α-MgCl2, +1.8% shear strain between [1-100] and [11-20] by HSE06+D3 => mean distance to the nearest neighbour 2.486 Å, shortest distance from Mg to its first shell of neighbours 2.486 Å, longest distance from Mg to its first shell of neighbours 2.510 Å
kesterite Cu2ZnSnSe4 (I-4) by PET-OMat-S (machine-learned potential) => mean lattice thermal conductivity at 300 K 5.449 W/(m K), lattice thermal conductivity across the c axis at 300 K 5.361 W/(m K), lattice thermal conductivity along the c axis at 300 K 5.625 W/(m K), mean lattice thermal conductivity at 300 K with a single isotope of each element 5.502 W/(m K) [experimental value: thermal conductivity 3.75 W/(m K) (at slightly above 300 K, on a pressed powder), thermal conductivity 3.2 W/(m K), thermal conductivity 3.3 W/(m K) (300 K)]
RbLiGeF6 (No. 149) by DFT-r2SCAN => static dielectric constant 4.8
RbHI2 (No. 140) by DFT-PBEsol => bulk modulus 10 GPa